{"formula": "tetragonal AgAuSn", "sg": "I4mm, No. 107", "xc": "revPBE", "near-Fermi-level density of states (DOS, window half-width ≈ 0.2 eV) [states/eV per atom]": 0.296}
{"formula": "TaMoTe3Se", "case": "freestanding sheet", "xc": "PET-OMAD-S (machine-learned potential)", "formation enthalpy [eV/atom]": -0.40}
{"formula": "monoclinic ordered W0.5Mo0.5Se2", "sg": "C2/m, No. 12", "xc": "rev-vdW-DF2", "computed minimum direct energy gap [eV]": 1.230, "lab value": "W0.5Mo0.5Se2 (alloy, P63/mmc): smallest direct gap 1.6 eV (80 K, reflectance)"}
{"formula": "α-MoO3", "case": "freestanding sheet, number of layers: 2", "xc": "HSE06@PBE", "computed minimum direct energy gap [eV]": 4.175, "lab value": "MoO3 (orthorhombic alpha-MoO3, Pnma): smallest direct gap 3.2 eV (nanostructure, diffuse reflectance spectroscopy)"}